Computed values

monoclinic Ga2O3 | GGA-PBE | calculated band gap: 2.30 eV [experiment: band gap = 4.98 eV]
Cr1 S3 Sb1 in P3m1 | GGA-PBE | density of states within about 0.2 eV of the Fermi level: 0.433 states/eV per atom | spin polarisation near the Fermi level: 98.44 % | largest spin moment on one atom: 3.433 μB [experiment: Cr1 S3 Sb1 (Pnma): ordered moment = 2.37 μB (for Cr, neutron powder diffraction)]
CoNi3Ge4 in R3 | MS2 | density of states within about 0.2 eV of the Fermi level: 0.528 states/eV per atom
GaAlO3 in Cm, at 1.5 GPa | PBE0@PBE | calculated band gap: 5.87 eV [experiment: GaAlO3 (alloy, R-3c): band gap = 6.45 eV (film, XPS energy-loss onset)]
Mo2 Ta1 W2 in Fmm2 | GGA-PBE | volume: 16.4 Å³ per atom
Co2 Fe3 Ni7 in P-4m2, -1.2% biaxial strain in the (001) plane | PW91 | density of states within about 0.4 eV of the Fermi level: 0.742 states/eV per atom | spin polarisation near the Fermi level: -54.20 % | largest spin moment on one atom: 2.848 μB
LiNbO3-type InFeO3 | SevenNet-l3i5 (machine-learned potential) (remark: not the ground state; without LO-TO splitting) | top optical phonon: 611 cm⁻¹
MnBr2 in C2/m | r2SCAN+rVV10 | shortest distance from Br to its first shell of neighbours: 2.679 Å | longest distance from Br to its first shell of neighbours: 2.686 Å
Mn1 Pd3 in Pm-3m | optB88-vdW | density of states within about 0.2 eV of the Fermi level: 0.909 states/eV per atom | mean Fermi velocity: 3.516 10⁵ m/s | spin polarisation near the Fermi level: -16.01 % | largest spin moment on one atom: 4.076 μB [experiment: Mn1 Pd3 (phase not stated): ordered moment = 4 μB (for Mn, neutron diffraction)]
Ag1 Ti2 in I4/mmm, -1% biaxial strain in the (001) plane | rev-vdW-DF2 | calculated band gap: 0.00 eV
In1 S1 in Pnnm | MACE-MPA-0 (machine-learned potential) (remark: doubtful: it relaxed to a cell whose proportions differ from the given one's by over 8%) | volume: 24.9 Å³ per atom [experiment: volume = 23.29 Å³/atom (diffraction)]
ordered InP0.2As0.8 in Cm | GGA-PBE | energy of formation: -0.24 eV per atom